Formula, Symmetry, Case, Theory, Remark, Result, experiment
Li2MgZnBi2, P-4m2, on the lattice of Li2MgZnSb2, BEEF-vdW, -, wavenumber of the lowest-lying optical phonon at the Brillouin zone centre (negative if imaginary) -154.3 cm⁻¹, -
NiCoGe2Si2, R-3m, -, SevenNet-0 (machine-learned potential), -, G_VRH 20.46 GPa; Young's modulus E in the Hill approximation 58.38 GPa; elastic stiffness coefficient c11 164.2 GPa; elastic stiffness coefficient c12 119.8 GPa; elastic stiffness coefficient c13 118.8 GPa; elastic stiffness coefficient c33 154.8 GPa, -
RhBaO6I, P312, shear strain of +2.25% between the [11-20] and [0001] directions, HSE, -, calculated VBM–CBM gap 3.36 eV, -
AlGa2N3, P-3m1, -, rev-vdW-DF2, -, volume 9.3 Å^3/atom, -
CaMg2PAs, P3m1, -, vdW-DF3-opt1, without LO-TO splitting, maximum zone-center phonon frequency (no LO-TO splitting) 310 cm⁻¹, -
1T-hafnium diselenide, -, +2% axial strain in the [0001] direction, r²SCAN+D3(BJ), -, lattice constant a 3.742 Å; length of lattice vector c 6.322 Å; ρ 7.288 g/cm3; mean NN distance 2.663 Å; min. Se–1NN distance 2.663 Å; distance from Se to its farthest first-shell neighbor 2.663 Å, "unstrained HfSe2 (1T, P-3m1): a = 3.76 Å (single crystal, 20 K, electron diffraction in EELS spectrometer); unstrained HfSe2 (P-3m1): density 7.46 g/cm³"
NiCuV, P-6m2, -, PET-OMat-S (machine-learned potential), -, wavenumber of the lowest-lying optical phonon at the Brillouin zone centre (negative if imaginary) -130.8 cm⁻¹, -
AlB2N3, Cmc2_1, under 4 GPa pressure, r²SCAN+D3(BJ), -, calculated VBM–CBM gap 4.95 eV, -